We ran PET-OMat-S (machine-learned potential) on tetragonal TiTaNb₂N₄ [#123] and found that its bulk modulus is 292 GPa.
We ran optB88-vdW on cubic Rb [#229] and found that its bulk modulus is 7 GPa. In experiments on it, the bulk modulus is 2.46 GPa (bcc (Rb-I), powder, 300 K, x-ray diffraction).
When monoclinic ScAlO₃ [#8] is calculated with SevenNet-l3i5 (machine-learned potential), the bulk modulus is 158 GPa. As measured, ScAlO3 (orthorhombic perovskite, Pnma) has a bulk modulus of 232 GPa (298 K).
When monoclinic TaNb₃As₂Bi₂ [#8] is calculated with PET-OMat-S (machine-learned potential), the bulk modulus is 131 GPa.
We ran MACE-MPA-0 (machine-learned potential) on tetragonal MoTiN₂ [#123] and found that its bulk modulus is 280 GPa.
When trigonal ScYAl₂O₆ [#164] is calculated with DFT-PBEsol, the bulk modulus is 195 GPa.
We ran MACE-MPA-0 (machine-learned potential) on tetragonal Mn₅CdS [#123] and found that its bulk modulus is 86 GPa.
When Cd7Sn [P4/mmm] is calculated with DFT (LDA), the bulk modulus is 77 GPa.
When VW2CN2 [P3m1] is calculated with PET-OMat-S (machine-learned potential), the bulk modulus is 341 GPa.
When hexagonal WN [#194] is calculated with DFT-r2SCAN, the bulk modulus is 420 GPa. Measurements on WN (P-6m2) find a bulk modulus of 342 GPa (powder, hydrostatic volume compression).
When monoclinic NaCrTeS₄ [#10] is calculated with PET-OMat-S (machine-learned potential), the bulk modulus is 33 GPa.
When hexagonal VMnZnAl₉ [#187] is calculated with SevenNet-0 (machine-learned potential), the bulk modulus is 91 GPa.